Calculated properties

formula; symmetry; system; method; theoretical band-gap energy [eV]; experiment
hexagonal dilithium peroxide; P6_3/mmc; -0.8% biaxial strain in the (0001) plane; HSE; 4.23; unstrained LiO (P63/mmc): optical gap 3.0 eV (powder, 295 K, UV/Vis diffuse reflectance)